First-principles data

| Compound | Symmetry | System | measured | Theory | Remark | Result |
|---|---|---|---|---|---|---|
| layered perovskite Ta2SrK2O7 | - | - | - | SCAN+rVV10 | - | heat of formation -3.1 eV/atom |
| AlGa2InSb4 | I-4, no. 82 | +2% [110] uniaxial strain | - | PBEsol | without LO-TO splitting | highest Γ-point phonon frequency 294 cm⁻¹ |
| NiCo3Rh2 | C2/m, no. 12 | - | - | LDA | - | DOS within ~0.2 eV of EF 1.541 states/eV per atom; near-EF spin polarization -12.40 %; max. atomic spin moment ms 1.712 Bohr magnetons |
| RbCsHOBr | Cm, no. 8 | - | - | r²SCAN | - | G_VRH 4.61 GPa; E_VRH 12.47 GPa; ν (Hill average) 0.351; longitudinal wave velocity of the polycrystalline aggregate 2.368 km s⁻¹; shear sound speed (polycrystalline) 1.135 km s⁻¹; Debye temperature (elastic) 123.3 K |
| Al3PAsSb | Cm, no. 8 | - | - | TPSSh | - | calculated lowest direct bandgap 1.473 eV |
| half-Heusler SnPtSc | - | - | SnPtSc (P-62c): volume 19.13 Å³/atom (diffraction) | MS-PBEl | - | cell volume per atom 22 A^3/atom |
| CuYOSe | P4/nmm, no. 129 | pressure: 10 GPa | - | PBEsol | - | cell volume per atom 14 A^3/atom |
| Cu2BaSiS3Se | P1, no. 1 | - | - | r²SCAN | - | crystal density 4.212 g/cc; mean distance to the closest neighbouring atom 2.317 Å; cell length a 6.057 Å; b lattice parameter 6.140 Å; c 6.444 Å; average distance from the Si site to its 4 nearest neighbors 2.177 Å |
| anticotunnite Li2S | - | -0.5% biaxial strain parallel to (100) | - | HSE06 | - | calculated lowest direct bandgap 5.165 eV |
| Ba2Sr2As2O | I4/mmm | - | - | r²SCAN | - | me* 0.25 m0 |
| AuSi2P3 | Imm2, no. 44 | - | - | PBEsol | - | lowest zone-center optical phonon frequency (negative if imaginary) 46.49 cm⁻¹; orientation-averaged phonon thermal conductivity at 300 K 7.862 W/m·K; isotopically pure lattice thermal conductivity κ_pure at 300 K, averaged over x, y and z 7.915 W/m·K |
| 2H graphite (C) | - | uniaxially strained by +2% along [1-100], zero transverse strain | unstrained C (graphite, P63/mmc): band gap 0.0 eV (0 K) | HISS | - | calculated bandgap energy 0.0 eV |
| Cu3AsS2Se2 | C2 | - | - | MACE-MPA-0 (machine-learned potential) | without LO-TO splitting | highest Γ-point phonon frequency 270 cm⁻¹ |
| orthorhombic GeS | - | uniaxially strained by +1.6% along [001], zero transverse strain | - | LDA | doubtful: it relaxed to a cell whose proportions differ from the given one's by over 8%; without LO-TO splitting | highest Γ-point phonon frequency 316 cm⁻¹ |
| MnNi4Ge3 | Im-3m, no. 229 | - | - | PET-OMat-S (machine-learned potential) | not the ground state | heat of formation -0.1 eV/atom |
| VHf3CN3 | I4mm, no. 107 | - | - | PET-OMat-S (machine-learned potential) | not the ground state | cell volume per atom 11 A^3/atom |
| Al5AuLa | P4/mmm, no. 123 | - | - | PBEsol | without LO-TO splitting | highest Γ-point phonon frequency 310 cm⁻¹ |
| Ba4P2ClBr | P2/m, no. 10 | - | - | GAM | - | cell volume per atom 38 A^3/atom |
| Ir3Nb | Pm-3m, no. 221 | under biaxial strain of +2.25% in the (001) plane, other dimensions fixed | - | SevenNet-l3i5 (machine-learned potential) | - | lowest zone-center optical phonon frequency (negative if imaginary) 74.55 cm⁻¹ |
| Ga2ZnAuLa | I-4m2, no. 119 | - | - | r²SCAN | - | ρλ along the c-axis 11.77 10⁻¹⁶ Ω m² |
| PbSnIn2 | I-4m2, no. 119 | - | - | r²SCAN | - | cell length a 5.012 Å; c 8.934 Å; crystal density 8.221 g/cc; mean distance to the closest neighbouring atom 3.357 Å; smallest first-neighbour distance of indium 3.357 Å; longest In bond length in the first coordination shell 3.544 Å |
| Sr3Se2Te | P-3m1, no. 164 | - | - | SOGGA | - | elastic stiffness c13 29.88 GPa; elastic stiffness c33 66.79 GPa; elastic stiffness c44 35.79 GPa; ν (Hill average) 0.240; longitudinal wave velocity of the polycrystalline aggregate 4.014 km s⁻¹; shear sound speed (polycrystalline) 2.347 km s⁻¹ |
| CuAgBa2Sb2 | P-6m2, no. 187 | - | - | MACE-MPA-0 (machine-learned potential) | - | G_VRH 25.62 GPa; E_VRH 63.63 GPa; elastic stiffness c11 85.59 GPa; elastic stiffness c12 30.23 GPa; elastic stiffness c13 24.26 GPa; elastic stiffness c33 52.84 GPa |
| KLuS2 | R-3m | - | - | PET-OMAD-S (machine-learned potential) | - | lowest zone-center optical phonon frequency (negative if imaginary) 92.51 cm⁻¹; orientation-averaged phonon thermal conductivity at 300 K 2.547 W/m·K; lattice contribution to the thermal conductivity normal to the c axis at 300 K 2.672 W/m·K; c-axis lattice thermal conductivity at 300 K 2.298 W/m·K; isotopically pure lattice thermal conductivity κ_pure at 300 K, averaged over x, y and z 2.554 W/m·K |
| TiZr2Si2 | P4/mbm | - | - | HSE06 | doubtful: it includes the strain energy of another functional's geometry | heat of formation -0.9 eV/atom |
| PtTi6As2 | P-62m, no. 189 | - | - | r2SCAN+SOC | - | DOS within ~0.2 eV of EF 0.719 states/eV per atom |
| KScSe2 | R-3m | on the lattice of KScS2 | - | HSE06 | - | calculated bandgap energy 2.0 eV |
| TiZrSi | Fmmm, no. 69 | - | - | SOGGA | - | heat of formation -0.8 eV/atom |
| Sn4Cu | Ccce, no. 68 | - | - | PET-MAD-S 1.6 (machine-learned potential) | doubtful | cell volume per atom 25 A^3/atom |
| ZnPtTiMg | F-43m, no. 216 | - | - | r²SCAN | - | ρ(300 K) 64 μΩ cm |
| FrYS2 | P63/mmc | - | - | PET-MAD-S 1.6+D3(BJ) (machine-learned potential) | - | K0 43 GPa |
| NiZn2Si | I-4m2 | - | - | r²SCAN | - | heat of formation 0.0 eV/atom |